First-principles data

When MnFe6Ni7 in P4/mmm is calculated with PET-OMat-S (machine-learned potential), the shear modulus (Hill average) is 82.49 GPa, the Young's modulus (Hill average) is 211.9 GPa, the elastic constant C11 is 304.8 GPa, the elastic constant C12 is 23.60 GPa, the elastic constant C13 is 141.8 GPa and the elastic constant C33 is 280.5 GPa.
We ran PBEsol on AgCu₂Al₄ in #166 and found that its density of states within about 0.2 eV of the Fermi level is 0.352 states/eV per atom.
When CrRu₅Si₄ in #123 is calculated with PET-OMat-S (machine-learned potential) (remark: not the ground state), the volume is 13 Å³/atom.
We ran PBEsol on CuGaTi₂O₆ in #146 (remark: doubtful) and found that its hole mass (harmonic mean over directions) is 4.082 m_e.
We ran r2SCAN on ScAu2O4 in I41/a and found that its volume is 12 Å³/atom.
When Nb₂TiGeC₄ in #156 is calculated with r2SCAN, the calculated band gap is 0.0 eV.
We ran MS-B86bl on Rb2LaReN4 in I-4 and found that its formation energy is -0.4 eV/atom.
When ZnN₆ in #5 is calculated with optPBE-vdW, the calculated band gap is 3.7 eV.
We ran PET-OMat-S (machine-learned potential) on HfSc₂Zn₃ in #123 and found that its shear modulus (Hill average) is 42.14 GPa, its Young's modulus (Hill average) is 108.6 GPa, its elastic constant C11 is 114.4 GPa, its elastic constant C12 is 71.71 GPa, its elastic constant C13 is 72.12 GPa and its elastic constant C33 is 112.0 GPa.
When SiO2 in Cc (+1.5% biaxial strain in the (001) plane) is calculated with HSE06+BSE, the binding energy of the lowest direct exciton is 1.453 eV and the refractive index at 589 nm with excitons is 1.543. Experiment gives unstrained SiO2 (tridymite, Cc) a refractive index of 1.47 (at 589 nm, average over directions). Experiment gives unstrained SiO2 (α-quartz, P3121) an exciton binding energy of 0.6 eV (single crystal, approximate, absorption edge minus first exciton peak).
When SiSn in #216 is calculated with PBEsol, the volume is 27 Å³/atom.
We ran r2SCAN+rVV10 on C₁₀H₁₀Br₂N₂Pd in #12 (biaxially strained by -3% in the (100) plane, cell otherwise fixed) and found that its calculated band gap is 2.2 eV.
We ran vdW-DF3-opt1 on CClN in #107 and found that its volume is 22 Å³/atom. In experiments on CClN (Pmmn), the volume is 21.63 Å³/atom (diffraction).
When Cs₂SnH₅F in #107 (constrained to the Rb₂SnH₅F lattice) is calculated with r2SCAN, the calculated smallest direct gap is 3.020 eV.
We ran r2SCAN on Mn₃Ge in #139 and found that its formation energy is -0.2 eV/atom.
When Cu4P6N12O in I-43m is calculated with r2SCAN, the density is 4.076 g/cm³, the mean distance to the nearest neighbour is 1.707 Å, the lattice constant a is 7.982 Å and the mean distance from the Cu site to its 4 nearest neighbours is 2.031 Å.